Volume: theory against experiment

stephanite (Ag5SbS4). Calculations give 20.56 Å³/atom with r²SCAN+rVV10, 22 Å³/atom with hybrid DFT (HSE06), 21.25 Å³/atom with DFT (r2SCAN), 21.54 Å³/atom with r²SCAN-L, 20.02 Å³/atom with PBE+D3, 19.96 Å³/atom with DFT-PBEsol, 21.86 Å³/atom with PBE0 and 22.33 Å³/atom with DFT-PBE. Measurements give 21.06 Å³/atom (diffraction), 20.87 Å³/atom (diffraction) and 20.80 Å³/atom (diffraction).

C2H8N4O4S2 (P-1). Calculations give 9.45 Å³/atom with r²SCAN+rVV10. Measurements give 10.07 Å³/atom (295 K, diffraction).

SbBr3 (Pnma). Calculations give 33.23 Å³/atom with r²SCAN+rVV10, 34 Å³/atom with r²SCAN+D3, 32.01 Å³/atom with HSE06+D3 and 34.52 Å³/atom with r²SCAN+D4. Measurements give 34.31 Å³/atom (diffraction).

BiCo3C9O9 (P63mc). Calculations give 15.91 Å³/atom with r²SCAN+rVV10. Experiment gives 17.69 Å³/atom (diffraction).

Cs6OCl4 (R-3c). Calculations give 34.35 Å³/atom with DFT (LDA), 40.09 Å³/atom with hybrid DFT (HSE06), 41.01 Å³/atom with DFT-PBE, 38.77 Å³/atom with PET-OMat-S+D3(BJ) (machine-learned potential), 37.35 Å³/atom with DFT-PBEsol, 39.07 Å³/atom with DFT (r2SCAN), 40.79 Å³/atom with MACE-MPA-0 (machine-learned potential) and 41.07 Å³/atom with SevenNet-0 (machine-learned potential). In the lab it is 38.18 Å³/atom (diffraction).

olivine LiNiPO4. Calculations give 9.81 Å³/atom with r²SCAN+U, 9.83 Å³/atom with PBE0, 10.06 Å³/atom with rVV10, 10.08 Å³/atom with B3LYP, 10.1 Å³/atom with DFT-PBE, 9.65 Å³/atom with DFT-PBEsol, 9.84 Å³/atom with hybrid DFT (HSE06) and 9.75 Å³/atom with DFT (r2SCAN). Measurements give 9.81 Å³/atom (diffraction).

CsYZnSe3 (Cmcm). Calculations give 30.8 Å³/atom with PBE0, 30.84 Å³/atom with hybrid DFT (HSE06), 29.17 Å³/atom with DFT-PBEsol, 27.8 Å³/atom with DFT (LDA), 31.25 Å³/atom with DFT-PBE, 30.54 Å³/atom with DFT (r2SCAN), 31.77 Å³/atom with BEEF-vdW and 28.45 Å³/atom with HSE06+D3. Experiment gives 29.82 Å³/atom (153 K, diffraction).

Sr2ErRuO6 (P21/c). Calculations give 13.5 Å³/atom with DFT (r2SCAN) and 13.79 Å³/atom with DFT-PBE. Measurements give 13.54 Å³/atom (diffraction).

tetragonal BaTiO3. Calculations give 12.89 Å³/atom with PBE0, 13.44 Å³/atom with MACE-MPA-0 (machine-learned potential), 12.98 Å³/atom with r²SCAN+SOC, 12.35 Å³/atom with DFT (LDA), 12.98 Å³/atom with DFT (r2SCAN), 12.93 Å³/atom with PBE+D3, 12.9 Å³/atom with hybrid DFT (HSE06) and 13.34 Å³/atom with rVV10. Measurements give 12.81 Å³/atom (298 K, diffraction) and 12.86 Å³/atom (diffraction).

β-PdZn (P4/mmm). Calculations give 13.73 Å³/atom with MS2, 13.92 Å³/atom with DFT (r2SCAN), 13.94 Å³/atom with PET-MAD-S 1.6 (machine-learned potential), 14.31 Å³/atom with PW91, 13.19 Å³/atom with DFT (LDA), 13.74 Å³/atom with r²SCAN+rVV10, 13.73 Å³/atom with DFT-PBEsol and 14.43 Å³/atom with DFT-PBE. Measurements give 14.06 Å³/atom (diffraction).

C4S3Cl4 (P-1). Calculations give 20.31 Å³/atom with rVV10, 19.02 Å³/atom with PET-OMAD-S+D3(BJ) (machine-learned potential), 20.36 Å³/atom with r²SCAN+rVV10, 20.84 Å³/atom with HSE06+D3(BJ), 18.11 Å³/atom with DFT (LDA), 21 Å³/atom with PET-MAD-S 1.6+D3(BJ) (machine-learned potential), 18.68 Å³/atom with PBEsol+D3(BJ) and 20.73 Å³/atom with r²SCAN+D3(BJ). In the lab it is 21.18 Å³/atom (180 K, diffraction).

MoBr3 (Pmmn). Calculations give 37.31 Å³/atom with DFT-PBE, 25.69 Å³/atom with DFT (LDA), 28.34 Å³/atom with rev-vdW-DF2, 27.3 Å³/atom with revPBE+D3, 31.94 Å³/atom with r²SCAN0, 28.27 Å³/atom with PBE+D3, 29.8 Å³/atom with DFT-PBEsol and 37.39 Å³/atom with hybrid DFT (HSE06). In the lab it is 28.53 Å³/atom (diffraction) and 28.70 Å³/atom (298 K, diffraction).